DFT results

[the learned potential PET-OMATPES, at its own relaxed structure and not DFT's] V-W-Os compound V3W2Os3 in Pmm2, no. 25: average atomic volume calculated with a machine-learning force field (MLFF) = 14.43 Å³ per atom, MLIP formation energy = -0.202 eV atom⁻¹, ΔE above competing phases (ML potential) = 48 meV per atom
[the learned potential PET-MAD, at its own relaxed structure and not DFT's] yttrium magnesium tantalum nitride (YMgTa2N4) in P-3m1, no. 164: average atomic volume calculated with a machine-learning force field (MLFF) = 11.22 Å³ per atom, MLIP formation energy = -1.459 eV atom⁻¹, ΔE above competing phases (ML potential) = 80 meV per atom
[the learned potential PET-MAD, at its own relaxed structure and not DFT's] Li2TiO3 (lithium metatitanate) in Immm, no. 71: average atomic volume calculated with a machine-learning force field (MLFF) = 8.54 Å³ per atom, MLIP formation energy = -2.940 eV atom⁻¹, ΔE above competing phases (ML potential) = 18 meV per atom [measured: Li2TiO3 (C2/c): volume 8.86 Å³/atom (diffraction), formation enthalpy -1671 kJ/mol (298.15 K, National Bureau of Standards selected value)]
[the learned potential PET-MAD, at its own relaxed structure and not DFT's] magnesium beryllium hydride (MgBeH4) in I4_1/a, no. 88: average atomic volume calculated with a machine-learning force field (MLFF) = 7.38 Å³ per atom, MLIP formation energy = -0.139 eV atom⁻¹, ΔE above competing phases (ML potential) = 42 meV per atom
[the learned potential PET-MAD, at its own relaxed structure and not DFT's] lithium calcium rhodium boride (LiCaRh2B2) in Cmmm, no. 65: average atomic volume calculated with a machine-learning force field (MLFF) = 13.69 Å³ per atom, MLIP formation energy = -0.420 eV atom⁻¹, ΔE above competing phases (ML potential) = 171 meV per atom
[the learned potential PET-MAD, at its own relaxed structure and not DFT's] BeSi3O7 in R3m, no. 160: average atomic volume calculated with a machine-learning force field (MLFF) = 9.02 Å³ per atom, ΔE above competing phases (ML potential) = 415 meV per atom
[the learned potential PET-MAD, at its own relaxed structure and not DFT's] Be2NaBO3F2 in C2, no. 5: average atomic volume calculated with a machine-learning force field (MLFF) = 10.14 Å³ per atom, MLIP formation energy = -2.994 eV atom⁻¹, ΔE above competing phases (ML potential) = 48 meV per atom
[the learned potential PET-MAD, at its own relaxed structure and not DFT's] HgGa2Se4 (mercury gallium selenide) in P-42c, no. 112: average atomic volume calculated with a machine-learning force field (MLFF) = 26.31 Å³ per atom, MLIP formation energy = -0.592 eV atom⁻¹, ΔE above competing phases (ML potential) = 23 meV per atom